First-principles data

Formula  Symmetry  Case  Theory  Remark  Calculated energy band gap [eV]  observed
Mg2Cd2SeTe3  Fmm2  +2.4% biaxial strain in the (001) plane  LDA (VWN)  -  1.11  -
trigonal ordered WS₀.₅SeTe₀.₅  P3m1, no. 156  P3m1-ordered, unlike-pair fraction 13%  HSEsol  doubtful: a label or description may not fit the structure that was computed  1.08  -
monoclinic ordered Sc₀.₅In₀.₂₅Al₀.₂₅N  P2/m, no. 10  (001) biaxial strain, ε = -0.5%  GW (G0W0@PBE)  -  2.54  -
monoclinic ordered Sn₀.₁₂₅Si₀.₈₇₅  Pm, no. 6  -  AM05  -  0.00  -
CsRbPb2I6  P4/mmm  at 1.5 GPa  HSE06  -  1.59  -
Cd2AsCl  P3m1  -  PBE0  -  0.00  -
MgZn2O3  Cm  -  WC  -  1.29  MgZn2O3 (alloy, P63mc): band gap 3.99 eV (film, optical transmission)
tetragonal CdLi₂SiTe₄  I-4, no. 82  -  PBE  -  1.66  -
In3Al2PSb4  R3m  on the lattice of In3Ga2PSb4  PBE  -  0.00  -
cubic barium zirconium oxide  -  input structure: Amm2 (No. 38)  GW (G0W0@PBE)  -  4.51  band gap 5.02 eV (powder, diffuse reflectance)
orthorhombic HfO₈Sn₃  Cmmm, no. 65  -  GLLB-SC  -  4.23  -
GaAl4P5  Imm2  +0.5% uniaxial strain along [010]  r2SCAN  -  1.88  -
orthorhombic HfO₆Zr₂  Immm, no. 71  -  LDA  -  3.23  -
Pb2HfGeN4  Cm  -  HSE06@PBE  -  2.59  -
tetragonal CaO₆PbZr₂  P4/mmm, no. 123  -  HSE06@PBE  -  4.24  -
rhombohedral ordered Rb₀.₅Na₀.₅F  R-3m, no. 166  -  GW (G0W0@PBE)  -  9.11  -
NbSnTe₄  -  two-dimensional structure  PBEsol  -  0.00  -
BN  P63/mmc  +1% biaxial strain in the (0001) plane  HSE06@PBE  -  4.80  unstrained BN (hexagonal, P63/mmc): band gap 5.97 eV (single crystal)
Si3GeO8  Cmmm  -  HSE06@PBE  -  5.55  -
wurtzite indium monoantimonide  P6₃mc, no. 186  -  r2SCANh  -  0.60  InSb (ZnS type, F-43m): band gap 0.17 eV (298 K)
CeScSi-type GdGeTi  -  (001) biaxial strain, ε = -2%  PBEsol  -  0.00  -
monoclinic HfO2  P21/c  -  HSE06@PBE  -  5.87  band gap 5.7 eV (monoclinic)
monoclinic RhRu₂  C2/c, no. 15  uniaxially strained by +1.2% along [001]  rVV10  -  0.00  -
monoclinic PtSSe  C2/m, no. 12  (010) biaxial strain, ε = +3%  optB88-vdW  doubtful: the gap is so narrow that the bands may be crossed or inverted  0.12  -